Q: What does PET-MAD-S 1.6 (machine-learned potential) give for ordered In0.5Ga0.5P0.25As0.75 [P3m1] (remark: without LO-TO splitting)?
A: The highest zone-center phonon is 324 cm-1.

Q: What does r2SCAN meta-GGA give for Hg2GeTe4 [I-42m] (remark: without LO-TO splitting)?
A: The highest zone-center phonon is 224 cm-1.

Q: What does DFT (PBEsol) give for Cu3Sn2Pb [R32] (cell parameters taken from Ir3Sn2Pb) (remark: without LO-TO splitting)?
A: The highest zone-center phonon is 174 cm-1.

Q: What does DFT (PBEsol) give for InGa3BBi5 [R3m] (cell parameters taken from InGa3BSb5) (remark: without LO-TO splitting)?
A: The highest zone-center phonon is 512 cm-1.

Q: What does DFT (PBEsol) give for CaIrAs [P-6m2] (remark: without LO-TO splitting)?
A: The highest zone-center phonon is 267 cm-1.

Task: estimate the r2SCAN meta-GGA result for Rb4AuBr2Cl [P2/m] (remark: without LO-TO splitting).
Answer: highest zone-center phonon 110 cm-1

Q: What does DFT (PBEsol) give for CaIrO3-type MgSiO3 (remark: without LO-TO splitting)?
A: The highest zone-center phonon is 803 cm-1.
When MgSiO3 (R-3) is measured, the highest zone-centre phonon is 802 cm⁻¹ (powder, 293 K, Raman spectroscopy).

Q: What does HISS give for YNbN2 [P63/mmc] (ε_biax = +1.5% in the (0001) plane) (remark: without LO-TO splitting)?
A: The highest zone-center phonon is 709 cm-1.

Q: What does r2SCAN meta-GGA give for ordered In0.5Ga0.5P0.5As0.5 [P3m1] (ε_biax = -0.8% in the (10-10) plane) (remark: without LO-TO splitting)?
A: The highest zone-center phonon is 369 cm-1.

Q: What does PET-OMat-S (machine-learned potential) give for AgCNTe [Pnnm] (remark: without LO-TO splitting)?
A: The highest zone-center phonon is 2169 cm-1.

Task: estimate the DFT (PBEsol) result for CdTl2SiSe4 [I-42m] (remark: without LO-TO splitting).
Answer: highest zone-center phonon 390 cm-1

Task: estimate the DFT (PBEsol) result for ordered Cd0.25Zn0.75O [R3m] (ε_biax = -2.4% in the (11-20) plane) (remark: without LO-TO splitting).
Answer: highest zone-center phonon 579 cm-1

Q: What does GFN1-xTB (tight binding) give for Sn2PbSi5 [P-42m] (-0.75% uniaxial strain along [001]) (remark: without LO-TO splitting)?
A: The highest zone-center phonon is 417 cm-1.

Q: What does r2SCAN meta-GGA give for In5NP2As2 [R3m] (ε_biax = -2.4% in the (0001) plane) (remark: without LO-TO splitting)?
A: The highest zone-center phonon is 512 cm-1.

Task: estimate the rVV10 result for GaTe [R-3m] (under uniaxial strain of +1.5% in the [11-20] direction, other dimensions fixed) (remark: without LO-TO splitting).
Answer: highest zone-center phonon 263 cm-1
Experiment gives unstrained GaTe (monoclinic, C2/m) a highest zone-centre phonon of 283.8 cm⁻¹ (angle-resolved polarized Raman).

Q: What does DFT (PBEsol) give for In4AlPAs4 [Imm2] (at 3 GPa) (remark: without LO-TO splitting)?
A: The highest zone-center phonon is 359 cm-1.

Q: What does DFT (PBEsol) give for ordered In0.5Ga0.5 [P4/mmm] (remark: without LO-TO splitting)?
A: The highest zone-center phonon is 133 cm-1.

Task: estimate the r2SCAN meta-GGA result for Fe6TlGe [P4/mmm] (remark: without LO-TO splitting).
Answer: highest zone-center phonon 280 cm-1

Task: estimate the DFT (PBEsol) result for CsSe [P-6m2] (remark: without LO-TO splitting).
Answer: highest zone-center phonon 241 cm-1

Q: What does r2SCAN meta-GGA give for HfO2 [P42/nmc] (+5.4% shear strain between [001] and [110]) (remark: without LO-TO splitting)?
A: The highest zone-center phonon is 679 cm-1.
Experimentally, unstrained HfO2 (monoclinic, P21/c) has a highest zone-centre phonon of 774 cm⁻¹ (highest Raman-active mode, Raman spectroscopy).

Task: estimate the r2SCAN+D4 result for Mg2C [Fm-3m] (+2.25% biaxial strain in the (110) plane, other dimensions held) (remark: without LO-TO splitting).
Answer: highest zone-center phonon 406 cm-1

Task: estimate the r2SCAN meta-GGA result for AgAlGeS4 [I-4] (remark: without LO-TO splitting).
Answer: highest zone-center phonon 431 cm-1

Q: What does vdW-DF-cx give for AcAgOS [P4/nmm] (remark: without LO-TO splitting)?
A: The highest zone-center phonon is 442 cm-1.

Task: estimate the DFT (PBEsol) result for HfTiSn [I4mm] (remark: without LO-TO splitting).
Answer: highest zone-center phonon 233 cm-1